r2SCAN+rVV10 with the gap of HSE06, with independent particles run on KNaSe (Pnma) finished: highest principal refractive index at 1550 nm = 1.97
r²SCAN run on tetragonal CeRu2Ge2 (I4/mmm) finished: largest atomic moment = 0.90 μB, magnetisation = 0.12 T, size of the spin polarisation at Fermi level = 32 %, lead of parallel spins over the best other order = 12 meV per magnetic atom [experimental value: ordered moment 1.98 μB (for Ce, 1.5 K, neutron powder diffraction), saturation moment per atom 0.43 μB]
r2SCAN+rVV10 run on orthorhombic Tm4Bi3Te (Cmmm) finished: shear modulus = 41 GPa, Young's modulus = 102 GPa
isotropic Eliashberg theory in r2SCAN run on orthorhombic ScOsB2 (Pnma) finished: superconducting temperature by isotropic Eliashberg theory = 2.9 K [experimental value: superconducting temperature 1.34 K (B2LuRu type)]
r²SCAN run on ZnBe2S3 (Fdd2) finished: static permittivity = 8
r2SCAN+U run on forsterite (Mg2SiO4) finished: density = 3.23 g/cm³, energy above competing phases = -28 meV/atom [experimental value: density 3.222 g/cm³ (300 K)]
r2SCAN+rVV10 run on orthorhombic Ho2Ir5B4 (Fmmm) finished: energy of formation = -0.8 eV per atom
r²SCAN run on tetragonal Fe5Ga2Si (I4/mmm) finished: density = 7.58 g/cm³, energy above competing phases = 47 meV/atom, cohesive energy = 4.33 eV/atom, states at Fermi level = 0.55 per eV per atom
r²SCAN run on hexagonal Mg2IrSn (P63/mmc), (0001) face finished: work function = 3.1 eV
r2SCAN+rVV10 run on cubic Mg3HgS4 (P-43m) finished: net moment = 0.0 μB per atom
Boltzmann equation in the hybrid HSE06 run on monoclinic La2MgGeO6 (P21/c), temperature: 300 finished: mean lattice thermal conductivity at 300 K by the Boltzmann equation in HSE06 = 4.28 W/(m K), lattice thermal conductivity in HSE06 at 300 K in the worst direction = 3.76 W/(m K), ratio of the best direction's lattice thermal conductivity to the worst's at 300 K by the Boltzmann equation in HSE06 = 1.28, mean width of the phonons, as a share of their frequency, at 300 K by the Boltzmann equation in HSE06 = 2.65 %, share of the lattice thermal conductivity that is tunnelling between modes at 300 K by the Boltzmann equation in HSE06 = 10.86 %
r2SCAN+rVV10 run on GaSi2O6 (P-1) finished: volume = 13 Å³ per atom